Within r2SCAN meta-GGA, AlZn2NaTe4 in I-42m, No. 121 is found to have a static dielectric constant ε0 of 9.5.
Sr2SH2 in I4/mmm, No. 139 was studied in DFT (PBEsol), where its static dielectric constant ε0 equals 12.7.
Au3ScY2O6 in C2/m, No. 12 was studied in DFT (PBEsol), where its static dielectric constant ε0 equals 13.5.
Rb2SCl6 in Fm-3m, No. 225 (using the Rb2SeCl6 cell parameters) was studied in DFT (PBEsol), where its static dielectric constant ε0 equals 8.8.
delafossite copper(I) aluminate in R-3m, No. 166 was studied in r2SCAN meta-GGA, where its static dielectric constant ε0 equals 9.0. In experiments on it, the static permittivity is 9.3 (single crystal, in the basal plane, infrared reflectance and fringe fit).
LaRhF6 in R-3 was studied in DFT (PBEsol), where its static dielectric constant ε0 equals 6.1.
K2LiOCl in P4/mmm was studied in DFT (PBEsol), where its static dielectric constant ε0 equals 8.4.
Ga2ZnSrO5 in C2, No. 5 was studied in DFT (PBEsol), where its static dielectric constant ε0 equals 17.4.
Within r2SCAN meta-GGA, Li3ClI2 in Imm2, No. 44 ((001) biaxial strain, ε = -1.5%) is found to have a static dielectric constant ε0 of 5.0.
Li4AgNBr2 in R-3m, No. 166 (using the NaLi4NBr2 cell parameters) was studied in DFT (PBEsol) (remark: doubtful), where its static dielectric constant ε0 equals 13.2.
Within DFT (PBEsol), CdNaCsS2 in P3m1, No. 156 (remark: doubtful) is found to have a static dielectric constant ε0 of 9.9.
Within DFT (PBEsol), Zn3Mg2Se5 in I-4m2, No. 119 is found to have a static dielectric constant ε0 of 9.0.
RbCsTe in P4/nmm, No. 129 (biaxially strained by +3% in the (001) plane, cell otherwise fixed) was studied in DFT (PBEsol), where its static dielectric constant ε0 equals 6.7.
Within r2SCAN+D4, CdSrCs2Cl6 in Fm-3m, No. 225 ((110) biaxial strain, ε = -1.6%) is found to have a static dielectric constant ε0 of 9.7.
Within DFT (PBEsol), Li2K2SeTe in P4mm, No. 99 (uniaxial [110] strain of -1.2%) is found to have a static dielectric constant ε0 of 8.6.
Within r2SCAN meta-GGA, Tl2Li3Br5 in C2/m, No. 12 is found to have a static dielectric constant ε0 of 15.2.
InMgCsBr2Cl4 in C2, No. 5 was studied in DFT (PBEsol), where its static dielectric constant ε0 equals 6.4.
Within DFT (PBEsol), LiNbO3-type zinc metagermanate is found to have a static dielectric constant ε0 of 18.9.
Within DFT (PBEsol), Ba2SrCaTe4 in P2/m is found to have a static dielectric constant ε0 of 12.7.
lanthanum lutetium oxide in R-3, No. 148 was studied in r2SCAN meta-GGA, where its static dielectric constant ε0 equals 18.6. Measurements on LaLuO3 (perovskite, Pnma) find a static permittivity of 22 (single crystal).
V2ScYO8 in I-4, No. 82 ((001) biaxial strain, ε = +0.75%) was studied in DFT (PBEsol), where its static dielectric constant ε0 equals 23.0.
Ba2AuO2Br in R-3m was studied in r2SCAN+D3(BJ)-ATM, where its static dielectric constant ε0 equals 8.3.
Within DFT (PBEsol), LiTiRhPb in F-43m (+1% uniaxial strain along [001]) is found to have a static dielectric constant ε0 of 36.1.
Within DFT (PBEsol), SnIn2ZnO6 in R3, No. 146 (uniaxial [0001] strain of -2.4%) (remark: doubtful) is found to have a static dielectric constant ε0 of 14.1.